Computed values

| Formula | Symmetry | Case | Method | Average volume per atom [Å3/atom] | lab value |
|---|---|---|---|---|---|
| orthorhombic NbIrSi | No. 74 | - | MACE-MPA-0 (machine-learned potential) | 14.9 | NbIrSi (Pnma): volume = 14.76 Å³/atom (diffraction) |
| hexagonal Co4Fe3Pd | No. 187 | - | MACE-MPA-0 (machine-learned potential) | 12.0 | - |
| monoclinic Lu6O3N2 | No. 12 | ε_biax = +0.75% in the (100) plane | PET-MAD-S 1.6 (machine-learned potential) | 14.7 | - |
| cubic NaPbHfNbO6 | No. 216 | - | DFT (r2SCAN) | 13.2 | - |
| hexagonal SnSiCo6Ge4 | No. 191 | - | MACE-MPA-0 (machine-learned potential) | 14.0 | - |
| Nb4CuTe8 | F-43m | - | DFT (r2SCAN) | 26.6 | - |
| tetragonal VIr4Co3 | No. 139 | - | DFT (PBEsol) | 12.4 | - |
| monoclinic NiAg5In4 | No. 12 | ε_biax = -1.2% in the (001) plane | hybrid DFT (HSE06) | 20.6 | - |
| orthorhombic PdNi3B2 | No. 42 | +1% [100] uniaxial strain | DFT (r2SCAN) | 9.4 | - |
| LaBiIn2O6 | Pmn21 | - | PET-OMAD-S (machine-learned potential) | 13.9 | - |
| monoclinic InGaAl4P2As4 | No. 12 | - | DFT (PBEsol) | 18.2 | - |
| monoclinic HfTi2Zn2Al2 | No. 8 | Cm configuration, 50% heteroatomic pairs | DFT (r2SCAN) | 16.3 | - |
| orthorhombic Ni2Ru7 | No. 71 | - | DFT (PBEsol) | 12.8 | - |
| zircon-type ScVO4 | - | ε_biax = +1% in the (001) plane | DFT (PBEsol) | 11.8 | unstrained ScVO4 (I41/amd): volume = 11.72 Å³/atom (diffraction) |
| cubic LiTiRhGe | No. 216 | - | PET-OMAD-S (machine-learned potential) | 13.4 | - |
| C10H9NO2 | P21 | at 1 GPa | PET-OMAD-S+D3(BJ) (machine-learned potential) | 8.6 | C10H9NO2 (P21) at ambient pressure: volume = 9.85 Å³/atom (294 K, diffraction) |
| orthorhombic Mg5BeNiS8 | No. 71 | - | PET-MAD-S 1.6 (machine-learned potential) | 17.5 | - |
| tetragonal Mn4Al | No. 87 | - | PET-OMat-S (machine-learned potential) | 11.3 | - |
| NaBa4Ta3O12 | Im-3m | - | r2SCAN+rVV10 | 14.1 | - |
| triclinic C15H26O3S | No. 1 | at a pressure of 1.5 GPa | rVV10 | 7.3 | C15H26O3S (P1) at ambient pressure: volume = 8.56 Å³/atom (293 K, diffraction) |
| BaCa2NP | P4/mmm | at 6 GPa | OFR2 | 22.0 | - |
| Hf3NbO8 | Cmmm | -2% uniaxial strain along [001] | MACE-MPA-0 (machine-learned potential) | 10.8 | - |
| trigonal AuIn2SnBi | No. 156 | ε_biax = +3% in the (0001) plane | PET-OMat-S (machine-learned potential) | 28.9 | - |
| tetragonal KInSe2 | No. 122 | - | DFT (PBEsol) | 32.0 | KInSe2 (C2/c): volume = 31.17 Å³/atom (diffraction) |